First-principles data

Si5GeN8 (R-3m) by HSE06@PBE -> calculated electronic band gap 3.63 eV
intermetallic NaBi(110) slab (P4/mmm), 14.4 Å thick film by DFT-r2SCAN -> calculated electronic band gap 0.00 eV; vs measured: bulk NaBi (L1_0, P4/mmm): band gap = 0 eV (a metal, no gap)
CsRbAgInCl6 (F-43m) by DFT-PBE -> calculated electronic band gap 1.00 eV
MgCN2 (C2/m) by PBE0@PBE -> calculated electronic band gap 5.80 eV
M'-YTaO4 (P2/c) by DFT-HSE06 -> calculated electronic band gap 5.63 eV; vs measured: band gap = 5.1 eV (powder, absorption edge and luminescence excitation)
Al2GaP2As(11-20) slab (P3m1), 5.9 Å thick film by HSE06@PBE -> calculated electronic band gap 1.13 eV
InGa4As5 (indium gallium arsenide) (I-4), (100) surface, 18.2 Å thick film by DFT-PBEsol -> calculated electronic band gap 0.81 eV; vs measured: Ga0.8In0.2As (alloy, F-43m): band gap = 1.13 eV (film, 300 K, direct, epitaxial single crystal on (100) GaAs, n = 1e17 to 1e18 cm-3, electroreflectance)
rock-salt LiCl (Fm-3m) by DFT-r2SCAN -> calculated electronic band gap 7.28 eV; vs measured: band gap = 9.4 eV (NaCl structure)
ScN, (001) film, about 9 Å thick by DFT (LDA) -> calculated electronic band gap 0.00 eV
WMoSi4 (tungsten molybdenum silicide) (Cmmm), (100) surface, 4.5 Å thick film by DFT-PBE -> calculated electronic band gap 0.00 eV
hexagonal La2O3 (P-3m1) by DFT-r2SCAN -> calculated electronic band gap 4.25 eV; vs measured: band gap = 5.5 eV
PbS (lead sulfide) (P6_3mc), (10-10) surface, 10.7 Å thick film by DFT (LDA) -> calculated electronic band gap 0.64 eV; vs measured: bulk PbS (phase not stated): band gap = 0.41 eV (bulk crystal)
2H-GaSb(10-10) slab, 7.5 Å thick film by GLLB-SC -> calculated electronic band gap 0.93 eV; vs measured: GaSb (P63mc): band gap = 0.84 eV (nanostructure, monochromated valence EELS onset)
ScInN2 (scandium indium nitride) (Pmmn), (010) surface, 9.0 Å thick film by RPBE -> calculated electronic band gap 1.56 eV
In6PN5 (P31m) by DFT-HSE06 -> calculated electronic band gap 0.62 eV
SnGeTe2(110) slab (P4/mmm), 12.2 Å thick film by DFT-HSE06 -> calculated electronic band gap 0.69 eV